Simulation summary

According to r2SCAN, the (001) facet of Pd$_4$Au$_3$Sn$_2$ intermetallic in C2/m (8.4 Å thick film) has a surface formation energy of 1.25 J m-2.
According to r2SCAN, the (110) facet of cesium molybdenum oxide (CsMoO$_3$) in P2$_1$/m (8.0 Å thick film) has a largest atomic spin magnetic moment of 0.934 μ_B.
According to HSE06, the (0001) facet of Co$_3$Ga$_4$ intermetallic in R$\bar{3}$m (6.4 Å thick film) (remark: doubtful) has a WF of 4.40 eV.
According to HSE06, Nb3Ir4Zn in P4/mmm has an electronic density of states near the Fermi level (within about 0.2 eV) of 0.651 states/eV per atom.
According to HSE06, arsenic on the antimony site in cesium potassium zinc antimonide (Cs$_2$K$_2$ZnSb$_2$) in R$\bar{3}$m (substituted fraction x = 1/8) has a substitution energy E$_{sub}$ of 0.04 eV.
According to vdW-DF2, SrNi$_2$Si$_2$N(100) in I4/mmm (9.5 Å thick film) has a WF of 3.94 eV.
According to MS-B86bl, tantalum aluminum carbide (Ta$_2$AlC) in R3m (remark: doubtful: it includes the strain energy of another functional's geometry) has a heat of formation of -0.53 eV/atom.
According to HSE03, platinum on the copper site in chalcopyrite copper gallium selenide in I$\bar{4}$2d (x_Pt = 10%) has a computed largest gap near E$_F$ of 0.784 eV, a computed highest occupied to lowest unoccupied eigenvalue gap of 0.784 eV, a total spin magnetic moment of the cell of 1 μ_B and a largest atomic spin magnetic moment of 0.499 μ_B. In the lab, undoped CuGaSe2 (chalcopyrite, I-42d) shows a band gap of 1.73 eV (low temperature).
According to PBEsol, AgAlTe$_2$ (silver aluminium telluride) in P$\bar{4}$m2 has an average volume per atom of 29.9 A^3/atom. In the lab, AgAlTe2 (I-42d) shows a volume of 29.31 Å³/atom (diffraction).
According to HSE06, Sn substituting for P in KZnP in P63/mmc (1 in 8) (remark: doubtful) has a computed largest gap near E$_F$ of 0.663 eV, a total spin magnetic moment of the cell of 0.000 μ_B and a largest atomic spin magnetic moment of 0.000 μ_B.
At the SG4 level, a sheet of CoPt3Se8 in R-3m (2 layers) shows a WF of 5.31 eV.
According to LDA, a neutral missing tin atom in SnSi$_5$C$_6$ in P$\bar{4}$m2 (48-atom host supercell) (remark: doubtful: the moment doesn't fit the electron count, so bands are partly filled on this k-mesh) has a total spin magnetic moment of the cell of 0.998 μ_B and a largest atomic spin magnetic moment of 0.091 μ_B.
According to HSE06, the (010) facet of barium strontium oxide (BaSr$_5$O$_6$) in C2/m (11.0 Å thick film) has a surface formation energy of 1.26 J m-2.
According to r²SCAN+SOC, the (110) surface of TaNbWRu in F-43m (9.0 Å film) has an electronic density of states near the Fermi level (within about 0.2 eV) of 0.725 states/eV per atom.
At the r2SCAN level, ordered Hf$_{0.5}$ZrTi$_{0.5}$N(010) in Amm2 (15.2 Å thick film) shows an electronic density of states near the Fermi level (within about 0.2 eV) of 0.667 states/eV per atom.
At the AM05 level, RhNiCuZn intermetallic in F$\bar{4}$3m shows an electronic density of states near the Fermi level (within about 0.4 eV) of 1.323 states/eV per atom.
According to r²SCAN+rVV10, a neutral Ni vacancy in Ca3Ni4Sn4 in I-43m (33-atom cell) has an electronic density of states near the Fermi level (within about 0.4 eV) of 0.578 states/eV per atom.
At the r2SCAN level, ordered MoAs$_{0.5}$P$_{0.5}$ in P$\bar{6}$m2 shows an electronic density of states near the Fermi level (within about 0.4 eV) of 0.420 states/eV per atom.
At the r2SCAN level, CuNi2In in Cmcm shows a Ni–neighbour distance averaged over the 12 closest atoms of 2.631 Å.
According to r²SCAN+SOC, niobium on the uranium site in UB$_2$ (uranium diboride) in P6/mmm (substituted fraction x = 1/12) has a substitution energy E$_{sub}$ of 0.35 eV.
According to r2SCAN, the (11$\bar{2}$0) facet of titanium molybdenum carbide (TiMoC) in R3m (7.5 Å thick film) has an average nearest-neighbor distance ⟨d$_{NN}$⟩ of 2.042 Å, a film thickness measured between the outermost atomic centers of 6.153 Å and a shortest nearest-neighbor distance of 2.017 Å.
At the HSE06 level, the (010) facet of scandium bismuth sulfide (ScBiS$_2$) in C2/c (9.1 Å thick film) shows an electronic density of states near the Fermi level (within about 0.4 eV) of 0.171 states/eV per atom.
At the r2SCAN level, the (110) facet of MoPd$_8$ intermetallic in I4/mmm (11.6 Å thick film) shows a surface formation energy of 1.59 J m-2.
According to rev-vdW-DF2, the (11$\bar{2}$0) facet of Rh$_2$Co$_3$Ni intermetallic in P3m1 (7.7 Å thick film) has a WF of 4.76 eV.
According to LDA, the (101) facet of TiVZn$_4$ intermetallic in P4/mmm (10.6 Å thick film) has an electronic density of states near the Fermi level (within about 0.2 eV) of 0.847 states/eV per atom.
According to BEEF-vdW, calcium iron nitride (Ca$_3$FeN$_3$) in P6$_3$/m has an electronic density of states near the Fermi level (within about 0.4 eV) of 0.310 states/eV per atom and a largest atomic spin magnetic moment of 1.825 μ_B.
At the r²SCAN+D3(BJ) level, germanium on the antimony site in Mg$_2$InSbN$_4$ in Pmn2$_1$ (substituted fraction x = 1/4) shows a substitution energy E$_{sub}$ of 0.65 eV.
At the MS-PBEl level, delta-Al$_3$Ni$_2$ shows an electronic density of states near the Fermi level (within about 0.4 eV) of 0.283 states/eV per atom.
According to Stillinger-Weber (force field), ordered ZnS$_{0.4}$Se$_{0.2}$Te$_{0.4}$(11$\bar{2}$0) in R3m (8.1 Å thick film) has a surface formation energy of 0.82 J m-2.
At the WC level, the (110) facet of Y$_2$IrNi intermetallic in Fm$\bar{3}$m (11.9 Å thick film) shows an electronic density of states near the Fermi level (within about 0.2 eV) of 0.572 states/eV per atom.
According to PET-OMAD-S (machine-learned potential), rhenium on the titanium site in Ti$_2$Ag intermetallic in I4/mmm (substituted fraction x = 1/18) has a substitution energy E$_{sub}$ of 0.51 eV.
At the HISS level, the (001) surface of NaInSi2O6 in C2/c (5.1 Å film) shows a computed smallest valence-to-conduction band gap at the same k-point of 3.828 eV.